{"formula": "Sc2InAl2N5", "sg": "C2/m", "case": "-1% biaxial strain in the (001) plane", "xc": "GGA-PBEsol", "volume [Å³ per atom]": 10.2}
{"formula": "BSi2P", "sg": "#122", "case": "at 2 gigapascals", "xc": "vdW-DF3-opt1", "volume [Å³ per atom]": 15.0}
{"formula": "Rb4TeHI", "sg": "I4mm", "xc": "GGA-PBEsol", "volume [Å³ per atom]": 39.5}
{"formula": "Ga2Al2P3Sb", "sg": "#160", "xc": "GGA-PBEsol", "volume [Å³ per atom]": 22.3}
{"formula": "GeSi5C5Sn", "sg": "#156", "case": "at 5 gigapascals", "xc": "GGA-PBEsol", "volume [Å³ per atom]": 12.2}
{"formula": "xenon(II) chloride", "sg": "#139", "xc": "r²SCAN+D3(BJ)", "volume [Å³ per atom]": 43.4}
{"formula": "Co4Hf3V", "sg": "#229", "xc": "GGA-PBEsol", "volume [Å³ per atom]": 14.4}
{"formula": "NbCo2Pt", "sg": "#225", "xc": "GGA-PBEsol", "volume [Å³ per atom]": 13.0}
{"formula": "AlB2N3", "sg": "P63mc", "case": "-1.5% biaxial strain in the (0001) plane", "xc": "r²SCAN", "volume [Å³ per atom]": 7.2}
{"formula": "InGaAl2AsPSb2", "sg": "#1", "xc": "r²SCANh", "volume [Å³ per atom]": 26.4}
{"formula": "MoNi4", "sg": "#87", "xc": "HSE12", "volume [Å³ per atom]": 11.2, "observed": "volume = 11.66 Å³/atom (diffraction)"}
{"formula": "AgCuCl6", "sg": "#149", "xc": "LDA", "volume [Å³ per atom]": 19.6}
{"formula": "B3AlP3As", "sg": "#38", "case": "at 1.5 gigapascals", "xc": "r²SCAN", "volume [Å³ per atom]": 14.2}
{"formula": "Ag3Sc2Au2Zn", "sg": "#115", "xc": "r²SCAN", "volume [Å³ per atom]": 17.7}
{"formula": "Na2Al2STeSe2", "sg": "C2", "xc": "GGA-PBEsol", "volume [Å³ per atom]": 26.4}
{"formula": "PtNiCuAl3", "sg": "#156", "case": "-2.4% axial strain in the [1-100] direction", "xc": "EAM (force field)", "volume [Å³ per atom]": 14.3}
{"formula": "MoCl6", "sg": "R-3", "case": "at 8 GPa", "xc": "rVV10", "volume [Å³ per atom]": 20.0}
{"formula": "MgO2", "sg": "Pnnm", "xc": "PET-OMat-S (machine-learned potential)", "volume [Å³ per atom]": 9.9}
{"formula": "IrPt3", "sg": "#123", "xc": "GGA-PBEsol", "volume [Å³ per atom]": 14.8}
{"formula": "Hf2Ti2GeSi", "sg": "P4mm", "xc": "GGA-PBEsol", "volume [Å³ per atom]": 17.0}
{"formula": "zinc-blende mercury(II) selenide", "case": "-1% axial strain in the [111] direction", "xc": "r²SCAN+rVV10", "volume [Å³ per atom]": 29.2, "observed": "unstrained HgSe (F-43m): volume = 28.15 Å³/atom (diffraction)"}
{"formula": "Cu3Sc", "sg": "#139", "xc": "vdW-DF-cx", "volume [Å³ per atom]": 13.8}
{"formula": "Pd2RhAl3", "sg": "#164", "xc": "GGA-PBEsol", "volume [Å³ per atom]": 13.8}
{"formula": "CaPdGeSi2", "sg": "#107", "xc": "mBEEF", "volume [Å³ per atom]": 18.2}
{"formula": "Li3Pb", "sg": "Fm-3m", "case": "at 3 GPa", "xc": "HSE", "volume [Å³ per atom]": 16.8, "observed": "Li3Pb (Fm-3m) at ambient pressure: volume = 18.69 Å³/atom (diffraction)"}
{"formula": "Ge3SnTe4", "sg": "#166", "xc": "MACE-MPA-0 (machine-learned potential)", "volume [Å³ per atom]": 28.4}
{"formula": "AlInGa4P2As4", "sg": "C222", "xc": "GGA-PBEsol", "volume [Å³ per atom]": 22.6}
{"formula": "Ag2ScF5", "sg": "Immm", "xc": "r²SCAN", "volume [Å³ per atom]": 14.4}
{"formula": "CdHg3STe3", "sg": "Amm2", "case": "+1.6% biaxial strain in the (001) plane", "xc": "GAM", "volume [Å³ per atom]": 36.6}
{"formula": "Co4Ni2AlIn5", "sg": "I4/mmm", "xc": "GGA-PBEsol", "volume [Å³ per atom]": 14.1}
{"formula": "SnGeCO6", "sg": "#149", "xc": "optB88-vdW", "volume [Å³ per atom]": 9.4}
{"formula": "TiRh5", "sg": "Cmmm", "case": "at 5 GPa", "xc": "LDA", "volume [Å³ per atom]": 13.2}